r2SCAN meta-GGA run on Cu2ScGaS4 [I-4] finished: mass per unit volume = 3.894 g/cm^3, mean nearest-neighbour (NN) spacing = 2.317 Å, a-axis length = 5.358 Å, unit-cell edge length c = 10.99 Å, ⟨d_NN⟩ (Sc site, 4-fold coordination) = 2.454 Å
r2SCAN+SOC run on calcium manganese phosphide (CaMn2P2) [#164], +1.5% uniaxial strain along [0001] finished: density of electronic states g(E) within roughly 0.2 eV on either side of the Fermi level = 0.698 states/eV per atom, largest local spin magnetic moment μ_spin = 3.053 Bohr magnetons, largest absolute orbital contribution to an atom's magnetic moment = 0.005 Bohr magnetons; vs experiment: unstrained CaMn2P2 (P-3m1): ordered moment 4.2 μB (single crystal, for Mn, 6 K, single-crystal neutron diffraction)
HSE06 hybrid DFT run on intermetallic Sc3Pb [#194] finished: theoretical E_g = 0.00 eV
PET-OMAD-S+D3(BJ) (machine-learned potential) run on Cd3HgS3Se [#156] finished: volume per atom = 24.9 A^3/atom
HSE06 hybrid DFT run on intermetallic CaAg2Zn2 [#139] finished: compression modulus = 54 GPa
MN15 run on ordered In0.5Al0.5N [#156], at 2 GPa finished: theoretical E_g = 3.77 eV; vs experiment: In0.5Al0.5N (alloy, wurtzite, P63mc): optical gap 2.56 eV (film, sputtered on sapphire, degenerate n-type 10^20-10^21 cm-3, Burstein-Moss shifted)
HSE06 hybrid DFT run on tantalum zirconium molybdenum phosphide (TaZrMoP3) [#146] finished: theoretical E_g = 0.00 eV
DFT (PBEsol) run on InS4Sb [#82] finished: directionally averaged hole effective mass (harmonic mean) = 0.532 m₀, polycrystalline shear modulus in the Voigt-Reuss-Hill approximation = 7.73 GPa, E_VRH = 19.43 GPa, C11 = 21.75 GPa, C12 = 3.00 GPa
r2SCAN meta-GGA run on titanium niobium carbide (TiNb5C3) [#146] finished: density of electronic states g(E) within roughly 0.2 eV on either side of the Fermi level = 0.562 states/eV per atom
r2SCAN meta-GGA run on As2Ga5N3 [#160] (remark: without LO-TO splitting) finished: maximum zone-center phonon frequency (no LO-TO splitting) = 645 cm⁻¹
DFT (PBEsol) run on CaCuGeH [P4/nmm] finished: E_f = -0.42 eV/atom
sX-LDA run on yttrium scandium indium nitride (YSc2InN4) [#47], +1.5% biaxial strain in the (010) plane finished: theoretical E_g = 1.47 eV
v2-sregTM run on Cu3PS4 [#31], -1.6% biaxial strain in the (001) plane finished: theoretical smallest direct gap = 1.446 eV
rMS-RPBEl run on Al2BGaN4 [#121], at 6 GPa finished: volume per atom = 9.3 A^3/atom
PET-MAD-S 1.6 (machine-learned potential) run on C6CdCs2FeN6 [#225], at 4 GPa finished: volume per atom = 18.0 A^3/atom
N12 run on NaCd2GaS4 [I-42m] finished: directionally averaged hole effective mass (harmonic mean) = 0.528 m₀
PET-OMat-S (machine-learned potential) run on nickel gallium selenide (NiGa2Se4) [#82] (remark: without LO-TO splitting) finished: maximum zone-center phonon frequency (no LO-TO splitting) = 229 cm⁻¹
DFT (PBEsol) run on Cu2ZnSnSe4 [I-42m], -0.8% uniaxial strain along [110] finished: volume per atom = 22.6 A^3/atom; vs experiment: unstrained Cu2ZnSnSe4 (I-42m): volume 22.93 Å³/atom (diffraction)
HSE06 hybrid DFT run on calcium iron silicide (CaFe2Si2) [#139], +1% uniaxial strain along [100] finished: density of electronic states g(E) within roughly 0.2 eV on either side of the Fermi level = 0.398 states/eV per atom, spin polarisation of the electronic states near the Fermi level = -19.61 %, largest local spin magnetic moment μ_spin = 3.042 Bohr magnetons
r2SCAN meta-GGA run on TeN2 [Fd-3m] (remark: doubtful) finished: volume per atom = 25.9 A^3/atom
r2SCAN meta-GGA run on calcium hafnium nitride (CaHfN2) [#141] finished: mass per unit volume = 7.948 g/cm^3, mean nearest-neighbour (NN) spacing = 2.220 Å, a-axis length = 4.655 Å, unit-cell edge length c = 9.511 Å, ⟨d_NN⟩ (Ca site, 6-fold coordination) = 2.415 Å
r2SCAN meta-GGA run on ZnAlAsSe [R3m] (remark: without LO-TO splitting) finished: maximum zone-center phonon frequency (no LO-TO splitting) = 366 cm⁻¹
HSE06+D3 run on γ′-GaSe [R-3m], -1.5% biaxial strain in the (0001) plane finished: relative change in the (0001) interplanar spacing = 0.826 %
AM05+U run on Cu4MgMnS8Si2 [#6] (remark: doubtful: it includes the strain energy of another functional's geometry) finished: E_mix (ref. MgCu2SiS4 and MnCu2SiS4, both Pmn21) = 0.003 meV atom⁻¹